DFT results

With DFT (PBEsol), we obtain for Ca3BaGe4O12 (space group Pm) ((100) biaxial strain, ε = -3.6%) a lattice constant a of 5.483 Å, a lattice constant b of 7.278 Å, a lattice constant c of 5.170 Å, a density of 5.958 g/cm³, a mean distance to the nearest neighbour of 1.977 Å and a shortest distance from Ca to its first shell of neighbours of 2.332 Å.
With DFT (PBEsol), we obtain for NiBaO3 (space group P63mc) ((0001) biaxial strain, ε = +2.25%) a lattice constant a of 5.734 Å, a lattice constant c of 4.769 Å, a density of 5.968 g/cm³, a mean distance to the nearest neighbour of 2.071 Å, a shortest distance from Ni to its first shell of neighbours of 1.872 Å and a longest distance from Ni to its first shell of neighbours of 1.875 Å. In experiments on unstrained NiBaO3 (P63mc), a = 5.631, c = 4.808 Å (diffraction).
Calculations on Au8Ag2InGa (space group C2/m) (Immm order) with DFT (PBEsol) yield a lattice constant a of 8.171 Å, a lattice constant b of 8.380 Å, a lattice constant c of 6.336 Å, a density of 15.96 g/cm³ and a mean distance to the nearest neighbour of 2.830 Å.
With r2SCAN meta-GGA, we obtain for Ga2Co4Y2La (space group C2/m) a lattice constant a of 10.27 Å, a lattice constant b of 4.181 Å, a lattice constant c of 7.998 Å, a density of 6.810 g/cm³, a mean distance to the nearest neighbour of 2.554 Å and a β of the conventional cell of 100.8 °.
Calculations on FeMnK2F7 (space group Imma) with PBE+U yield a lattice constant a of 7.770 Å, a lattice constant b of 10.93 Å and a lattice constant c of 8.168 Å.
Calculations on HgCdMg3SeTe4 (space group Cm) with DFT (PBEsol) yield a lattice constant a of 23.48 Å, a lattice constant b of 4.527 Å, a lattice constant c of 6.317 Å, a density of 5.008 g/cm³, a mean distance to the nearest neighbour of 2.711 Å and a β of the conventional cell of 105.6 °.
With r2SCAN meta-GGA, we obtain for Ti4O5 (space group I4/m) ((001) biaxial strain, ε = -1%) a lattice constant a of 6.530 Å, a lattice constant c of 4.162 Å, a density of 5.080 g/cm³, a mean distance to the nearest neighbour of 2.018 Å, a shortest distance from Ti to its first shell of neighbours of 1.987 Å and a longest distance from Ti to its first shell of neighbours of 2.121 Å. Experimentally, unstrained TiO1.25 (I4/m) has a = 6.594 Å (ordered tetragonal superstructure, long annealed at 700 and 400 C).
Calculations on Hg7Se5Te2 (space group R3m) ((0001) biaxial strain, ε = -0.75%) with r2SCAN meta-GGA yield a lattice constant a of 4.426 Å, a lattice constant c of 76.93 Å, a density of 7.841 g/cm³, a mean distance to the nearest neighbour of 2.694 Å, a shortest distance from Te to its first shell of neighbours of 2.793 Å and a longest distance from Te to its first shell of neighbours of 2.836 Å.
With DFT (PBEsol), we obtain for Sn3Gd (space group P4/mmm) (uniaxial strain ∥ [110]: -1.5%) a lattice constant a of 4.613 Å, a lattice constant c of 4.693 Å, a density of 8.538 g/cm³, a mean distance to the nearest neighbour of 3.238 Å, a shortest distance from Gd to its first shell of neighbours of 3.238 Å and a longest distance from Gd to its first shell of neighbours of 3.290 Å.
Calculations on C6H2F4 (space group P21/c) (at p = 8 GPa) with r2SCAN+D3(BJ) yield a lattice constant a of 4.103 Å, a lattice constant b of 9.127 Å, a lattice constant c of 5.520 Å, a density of 2.475 g/cm³, a mean distance to the nearest neighbour of 1.248 Å and a shortest distance from F to its first shell of neighbours of 1.336 Å. When C6H2F4 (P21/c) is measured, a = 4.472, b = 10.285, c = 6.342 Å (single crystal, 135 K, single-crystal diffraction, on the paper's own axes).
With HSE06 hybrid DFT, we obtain for Cd2PbK2Te4 (space group C2/m) a lattice constant a of 17.29 Å, a lattice constant b of 4.629 Å, a lattice constant c of 8.643 Å, a density of 5.207 g/cm³, a mean distance to the nearest neighbour of 3.050 Å and a β of the conventional cell of 109.7 °.
With r2SCAN+D3(BJ), we obtain for W3ZrS7Te (space group P3m1) (-1.6% biaxial strain in the (0001) plane) a lattice constant a of 3.249 Å, a lattice constant c of 25.28 Å, a density of 7.147 g/cm³, a mean distance to the nearest neighbour of 2.462 Å, a shortest distance from S to its first shell of neighbours of 2.403 Å and a longest distance from S to its first shell of neighbours of 2.502 Å.